Computed values

* galena (lead sulphide): rSCAN volume 26.4 Å³/atom; vs expt.: volume 25.86 Å³/atom (120 K, diffraction)
* indium(III) nitride (F-43m): GFN1-xTB (tight binding) volume 17.4 Å³/atom; vs expt.: InN (P63mc): volume 15.39 Å³/atom (diffraction)
* W2MoN3 (tungsten molybdenum nitride) (Amm2), ε_biax = +3% in the (010) plane: MACE-MPA-0 (machine-learned potential) volume 10.2 Å³/atom
* Bi2Ga2InP (I-4m2): PBEsol volume 29.2 Å³/atom
* ClKSe3 (R3m): MACE-MPA-0 (machine-learned potential) volume 32.0 Å³/atom
* ScIn2GaN4 (Cm), -1.5% biaxial strain in the (001) plane: LDA volume 13.6 Å³/atom
* InGaTe3 (indium gallium telluride) (C2/m): PBEsol volume 30.6 Å³/atom
* Ag2NPS4 (Cm), ε_biax = +1.6% in the (001) plane: LDA volume 17.9 Å³/atom
* CrMnTe2 (Pnnm), +0.75% biaxial strain in the (001) plane: PET-OMat-S (machine-learned potential) volume 23.4 Å³/atom
* 4H-ZnSe (P63mc), +2.4% biaxial strain in the (0001) plane: PBEsol volume 23.2 Å³/atom; vs expt.: unstrained ZnSe (F-43m): volume 22.55 Å³/atom (diffraction)
* Zn4SO7 (F-43m): LDA volume 11.2 Å³/atom
* MoSSe (P-3m1): GFN1-xTB (tight binding) (remark: doubtful: it relaxed to a cell whose proportions differ from the given one's by over 8%) volume 19.1 Å³/atom
* hcp Au (P63/mmc), +1.6% biaxial strain in the (11-20) plane: PBE volume 18.1 Å³/atom; vs expt.: unstrained Au (P63/mmc): volume 17.77 Å³/atom (diffraction)
* IrNi3CuAl5 (P4mm): PBEsol volume 12.3 Å³/atom
* Nb3W3C5 (Cm): r2SCAN volume 11.7 Å³/atom
* TaAl intermetallic (P-6m2): LDA volume 16.4 Å³/atom